## L12 PdCu3 (space group Pm-3m), -3% uniaxial strain along [111], other dimensions held
LDA (VWN) results
electronic density of states near the Fermi level (within about 0.2 eV): 0.354 states/eV per atom
average v_F: 7.064 10⁵ m/s

## MoRu (space group Pm-3m)
hybrid DFT (HSE06) results
calculated band gap: 0.0 eV
lab value: Mo0.5Ru0.5 (alloy): band gap 0 eV (a metal, no gap)

## Ga4AlAsSb4 (space group Imm2)
HLE16 results
remark: doubtful: the gap is so narrow that the bands may be inverted
electron effective mass m*: 0.02 m₀

## alpha-B (space group R-3m), +1.6% uniaxial strain along [11-20], other dimensions held
DFT (r2SCAN) results
electron effective mass m*: 0.63 m₀
lab value: unstrained B (β-rhombohedral, R-3m): electron mass 4.5 m_e

## Mn3FeCo2Ni6 (space group Pmm2), -1% biaxial strain in the (001) plane
MEAM (force field) results
strain energy: 2.262 meV atom⁻¹
mean biaxial stress (tension positive): -3.188 GPa

## KBaHgSb (space group P42/mmc)
DFT-PBEsol results
strong-absorption onset (α = 10 μm⁻¹): 0.968 eV
optical reflectivity at a wavelength of 589 nm: 55.40 %
real refractive index (589 nm): 3.200
real refractive index (193 nm): 0.959
absorption index k at 193 nm: 1.509

## MgB2O4 (space group I4/m)
hybrid DFT (HSE06) results
remark: doubtful
orientationally averaged effective hole mass (harmonic average): 3.658 m₀

## MnPdNi (space group C2/m), at p = 2.5 GPa
DFT (r2SCAN) results
V/N: 13 Å3/atom

## BeCd2SSe2 (space group Imm2)
DFT-PBEsol results
min. optical phonon freq. at Γ (imag. as negative): 37.49 1/cm

## LiTiRhGe (space group F-43m)
PET-OMAD-S (machine-learned potential) results
longitudinal wave velocity of the polycrystalline aggregate: 5.669 km s⁻¹
S-wave velocity of the polycrystalline material: 2.971 km s⁻¹
θ_D from the mean sound velocity: 416.2 K

## CrCo3S4 (space group P-43m)
PET-OMat-S (machine-learned potential) results
G_H: 22.29 GPa
Young's modulus (Voigt–Reuss–Hill average): 58.80 GPa
elastic stiffness coefficient c11: 115.2 GPa
elastic stiffness coefficient c12: 23.45 GPa
elastic stiffness coefficient c44: 13.12 GPa
Hill-averaged Poisson ratio: 0.319

## C9H6FeO8 (space group P-1), at 0.5 GPa
TASK results
calculated smallest valence-to-conduction band gap at the same k-point: 2.867 eV

## Pb3CdS4 (space group P-43m)
AM05 results
calculated band gap: 0.6 eV

## Bi3PS3Te3 (space group Pm)
rev-vdW-DF2 results
V/N: 28 Å3/atom

## ZrTi3O8 (space group Pm), +2.4% uniaxial deformation along [010]
WC results
orientationally averaged effective hole mass (harmonic average): 1.453 m₀

## 1T-VS2, at p = 6 GPa
r2SCAN+D3(BJ) results
electronic density of states near the Fermi level (within about 0.2 eV): 0.665 states/eV per atom
average v_F: 3.514 10⁵ m/s

## MnZnF4 (space group Pnc2)
PBEsol+U results
remark: not the ground state
total magnetic moment per atom: 0.8 μ_B/atom

## Co5Mo3 (space group P4/mmm)
PET-OMat-S (machine-learned potential) results
ΔE_f: 0.1 eV per atom

## Cr3AlN2 (space group P63/mmc), lattice fixed to that of Ti3AlN2
r2SCAN+rVV10 results
total magnetic moment per atom: 1.3 μ_B/atom

## SC16 GaAs (space group Pa-3), +2% uniaxial strain along [110]
MACE-MPA-0 (machine-learned potential) results
V/N: 22 Å3/atom
lab value: unstrained GaAs (F-43m): volume 22.59 Å³/atom (diffraction)

## VSn2 (space group Fddd)
MACE-MPA-0 (machine-learned potential) results
V/N: 20 Å3/atom
lab value: volume 20.24 Å³/atom (diffraction)

## Hf2Nb3MoN6 (space group Amm2), -3% (001) biaxial strain, out-of-plane dimension fixed
DFT-PBEsol results
electronic density of states near the Fermi level (within about 0.4 eV): 0.345 states/eV per atom
strain energy: 49.55 meV atom⁻¹
mean biaxial stress (tension positive): -26.51 GPa

## CrFBr2 (space group Immm)
rev-vdW-DF2 results
V/N: 21 Å3/atom

## Nb3WC2N2 (space group P3m1)
PET-OMat-S (machine-learned potential) results
elastic stiffness coefficient c44: 145.7 GPa
Hill-averaged Poisson ratio: 0.288
longitudinal wave velocity of the polycrystalline aggregate: 7.306 km s⁻¹
S-wave velocity of the polycrystalline material: 3.988 km s⁻¹
θ_D from the mean sound velocity: 596.8 K